Computed values

crystal & space group & theory & remark & result & observed \\
\hline
monoclinic nickel hexathiohypodiphosphate & C2/m & HSE06+D3 & D3 may have made this false & lattice constant a 5.770 Å; b lattice parameter 9.994 Å; c-axis lattice parameter 6.476 Å; β angle 107.26 ° & a = 5.815, b = 10.087, c = 6.627 Å (monoclinic layered, powder XRD, on the paper's own axes) \\
Ba$_6$Ge$_{25}$ clathrate & - & revPBE+D3 & - & P-wave velocity 3.65 km s⁻¹; shear wave velocity 2.07 km s⁻¹; characteristic Debye temperature Θ 236 K & Debye temperature 255 K (clathrate type-IX) \\
gamma-Ge3N4 & Fd-3m & revTPSS & - & lattice constant a 8.266 Å & a = 8.213 Å (powder, X-ray diffraction) \\
RbAg2SbS4 & P3221 & DFT-LDA & - & theoretical E$_g$ 0.45 eV & - \\
BaMn2As2 & I4/mmm & revTPSS & - & atomic volume 21.8 Å³ per atom & - \\
orthorhombic BaGd$_2$ZnO$_5$ & Pnma & PBE0 & - & theoretical E$_g$ 5.32 eV & - \\
Yb2CdS4 & Fd-3m & DFT-LDA & - & lattice constant a 10.878 Å & a = 11.04 Å (spinel) \\
rock-salt columbium carbide & Fm$\bar{3}$m & BEEF-vdW & - & lattice constant a 4.487 Å & a = 4.462 Å (cubic, X-ray diffraction) \\
graphite (C) & P63/mmc & revPBE & it relaxed far from the starting structure & atomic volume 14.7 Å³ per atom & volume 8.82 Å³/atom (diffraction) \\
TiBe12 & I4/mmm & revTPSS & - & atomic volume 8.5 Å³ per atom & - \\
D022 VNi$_3$ & - & LAK & - & net magnetization 0.00 μ_B/atom & - \\
C14 YOs$_2$ & P6$_3$/mmc & optB86b-vdW & - & Os spin moment 0.00 Bohr magnetons & - \\
TlAsSe2 & P21/c & revPBE+D3 & - & atomic volume 26.1 Å³ per atom & volume 27.29 Å³/atom (293 K, diffraction) \\
orthorhombic disilver tungstate & Pnn2 & HSE06+D3 & - & formation energy per atom -1.19 eV per atom & Ag2WO4 (phase not stated): formation enthalpy -965.71 kJ/mol \\
hexagonal YNiAl & P$\bar{6}$2m & LAK & - & lattice constant a 6.991 Å; c-axis lattice parameter 3.968 Å & a = 7.039 Å (single crystal, single-crystal X-ray diffraction) \\
half-Heusler ZrCoSb & - & vdW-DF-cx & - & lattice constant a 6.032 Å & a = 6.068 Å (MgAgAs type (half-Heusler)) \\
rock-salt strontium monotelluride & Fm$\bar{3}$m & HSE06+D3 & - & theoretical minimum direct band gap 3.17 eV & smallest direct gap 3.6 eV (optical spectroscopy) \\
tetragonal CsPb2Br5 & I4/mcm & r²SCAN & - & atomic volume 35.3 Å³ per atom & - \\
rock-salt thorium monosulphide & - & AM05 & - & atomic volume 22.6 Å³ per atom & volume 22.80 Å³/atom (diffraction) \\
rhombohedral sodium lutetium sulfide & R$\bar{3}$m & r2SCAN+rVV10 & - & lattice constant a 3.870 Å; c-axis lattice parameter 19.677 Å & a = 3.891, c = 19.85 Å (300 K, diffraction) \\
rock-salt titanium(IV) carbide & - & LAK & - & atomic volume 10.3 Å³ per atom & volume 10.13 Å³/atom (diffraction) \\
orthorhombic CsErZnSe$_3$ & Cmcm & GGA-PBEsol & - & formation energy per atom -1.42 eV per atom & - \\
TiMn2 & P63/mmc & PBE0 & - & net magnetization 0.01 μ_B/atom & - \\
TiAu2 & I4/mmm & PBE+D3 & - & atomic volume 16.5 Å³ per atom & volume 16.74 Å³/atom (diffraction) \\